Calculations on Sn$_{4}$SSe$_{3}$ (space group Pm) with vdW-DF-cx (remark: doubtful) yield a harmonic average of the effective mass of holes over crystal directions of 0.335 m_0.

With PBEsol, we obtain for InYAlN$_{3}$ (space group Cm) a calculated band gap E$_{g}$ of 1.2 eV.

Calculations on infinite-layer CaCoO$_{2}$ (space group P4/mmm) with PBE+U yield a magnetization M of 0.6 μB per atom.

Calculations on TaC (space group P-62m) with PET-OMat-S (machine-learned potential) yield a V/N of 12 Å³/atom. Experiment gives TaC (Fm-3m) a volume of 11.04 Å³/atom (diffraction).

With GLLB-SC, we obtain for alpha-Cs3Sb2Cl9 (space group P321) (-2.25% biaxial strain in the (11-20) plane) a harmonic average of the effective mass of holes over crystal directions of 0.927 m_0.

Calculations on Li$_{2}$ClF (space group P4/mmm) (+3% uniaxial strain along [100], other dimensions held) with PBE yield a lowest zone-center optical phonon frequency (negative if imaginary) of -258.0 cm-1, an orientationally averaged electronic relative permittivity ε$_{r}$,∞ of 2.511 and a mean long-wavelength refractive index of 1.585.

With PBE, we obtain for LaTiSi$_{2}$ (space group Pmn2$_{1}$) (+1% biaxial strain in the (001) plane, other dimensions held) an average nearest-neighbor distance of 2.651 Å, a shortest La–neighbor distance in the first coordination shell of 2.990 Å and a distance from lanthanum to the furthest atom in its first coordination sphere of 3.222 Å.

Calculations on HfSiO$_{4}$ (space group P-3m1) with mBJ yield a calculated band gap E$_{g}$ of 6.8 eV. When HfSiO4 (amorphous) is measured, the band gap is 6.0 eV.

Calculations on Sc2ZnPb (space group P4/mmm) (+1.5% uniaxial strain along [100]) with PBE yield a near-Fermi-level density of states (DOS, window half-width ≈ 0.2 eV) of 0.655 states/eV per atom and an average Fermi velocity of 3.111 10⁵ m/s.

Calculations on orthorhombic CsPbBr$_{3}$ (+2.4% biaxial strain in the (001) plane, other dimensions held) with PET-OMAD-S (machine-learned potential) yield a ΔE vs. the undeformed cell of 4.040 meV atom⁻¹ and an avg. in-plane stress (+ = tension) of 0.680 GPa.

Calculations on B2 RuAl (+2% uniaxial strain along [111]) with PET-OMAD-S (machine-learned potential) (remark: without LO-TO splitting) yield a highest-frequency Γ mode without LO–TO splitting of 322 cm-1.

Calculations on ScBiAl2O6 (space group R3) with PBEsol yield an electron effective mass m* of 0.82 m_0.